How well do first-principles methods describe 6H-PbI2 (P3m1)?

### Lattice constant c
| source | value | notes |
|---|---|---|
| r2SCAN+rVV10 | 21.19 Å | calculated |
| r2SCAN+D3(BJ) | 21.28 Å | calculated |
| PBE+D3(BJ) | 20.99 Å | calculated |
| lab | 20.937 Å | diffraction |
| lab | 34.895 Å | 10-layer polytype, X-ray diffraction |

### Volume
| source | value | notes |
|---|---|---|
| rev-vdW-DF2 | 42.44 Å³/atom | calculated |
| DFT (LDA) | 39.06 Å³/atom | calculated |
| vdW-DF3-opt2 | 41.88 Å³/atom | calculated |
| PET-OMat-S+D3(BJ) (machine-learned potential) | 41.85 Å³/atom | calculated |
| r2SCAN+rVV10 | 42.38 Å³/atom | calculated |
| MACE-MPA-0+D3(BJ) (machine-learned potential) | 42.51 Å³/atom | calculated |
| PBE+D3(BJ) | 41.92 Å³/atom | calculated |
| rVV10 | 42.76 Å³/atom | calculated |
| r2SCAN+D3(BJ) | 42.99 Å³/atom | calculated |
| lab | 41.84 Å³/atom | diffraction |

### Lattice constant a
| source | value | notes |
|---|---|---|
| PBE+D3(BJ) | 4.555 Å | calculated |
| r2SCAN+D3(BJ) | 4.581 Å | calculated |
| r2SCAN+rVV10 | 4.56 Å | calculated |
| lab | 4.557 Å | 10-layer polytype, X-ray diffraction |